crystal; symmetry; system; functional; remark; magnetization M [μ_B/atom]; measured
SnCoRhTi; F-43m; -; r²SCAN; not the ground state; 0.50; -
Ni3PtCo2; R-3m; (0001) facet, film thickness 18.5 Å; GGA-PBEsol; -; 0.99; -
NiCo2Fe3; P4mm; (110) facet, film thickness 6.9 Å; GGA-PBEsol; -; 1.99; -
Zn4Ni11CoC2; Fmmm; -; GGA-PBEsol; -; 0.07; -
WMoNb2V4Te16; Amm2; -; HSE; doubtful: the cells may be in different spin or electronic states, so their differences needn't come from the stated change; 0.18; -
FeNaGe2O6 pyroxene; -; -; WC; not the ground state; 0.50; -
CrCoP2; P2_1/m; (010) facet, film thickness 6.1 Å; DFT-LDA; -; 0.18; -
Ir2RhCo3; P3m1; (11-20) surface, 5.3 Å film; r²SCAN; -; 1.22; -
Ni3Co4; P6_3/m; -; HSE; -; 1.48; -
gadolinium vanadate; -; thin film exposing the (100) face, approx. thickness 7 Å, Se instead of the outermost O; EV93; -; 1.17; -
chromium(III) oxychloride; Pmmn; two-dimensional crystal, 1 ML; r²SCAN; -; 1.00; -
AlCuCoIr; F-43m; -; GGA-PBEsol; -; 0.25; -
AmCl3; P63/m; (0001) surface, 8.2 Å film; MVS; -; 1.50; -
Sn2Rh2Ce; P4/nmm; (100) facet, film thickness 6.6 Å; GGA-PBEsol; -; 0.15; -
Ir3Cr; Pm-3m; (111) facet, film thickness 6.5 Å; HSE; doubtful; 0.53; -
melilite-type Nd2Be2SiO7; -; -; HLE17; -; 0.50; saturation moment per atom 0.2033 μB (2 K, field-saturated magnetisation at 12 T)
NiSr2O3Cl; -; thin film exposing the (100) face, approx. thickness 8 Å, Mn instead of the outermost Ni; HSE; -; 0.36; -
CoCu3; R-3m; -; GGA-PBEsol; -; 0.30; -
alpha-TeVO4; -; (001) facet, film thickness 12.1 Å; r²SCAN; -; 0.17; -
CuRb2Cl2Br2; Cmce; (001) facet, film thickness 10.7 Å; HSE; -; 0.14; -
FeTi2Si2; P4/mbm; (100) surface, 9.0 Å film; BEEF-vdW; doubtful; 0.21; -
CoNa3O2; P4_2/mnm; (100) facet, film thickness 9.3 Å; GGA-PBEsol; -; 0.33; -
NiRb3O2; -; thin film exposing the (100) face, approx. thickness 9 Å, K instead of the outermost Rb; HISS; -; 0.17; -
SnCoIrSc; F-43m; (110) facet, film thickness 8.9 Å; r²SCAN; -; 0.29; -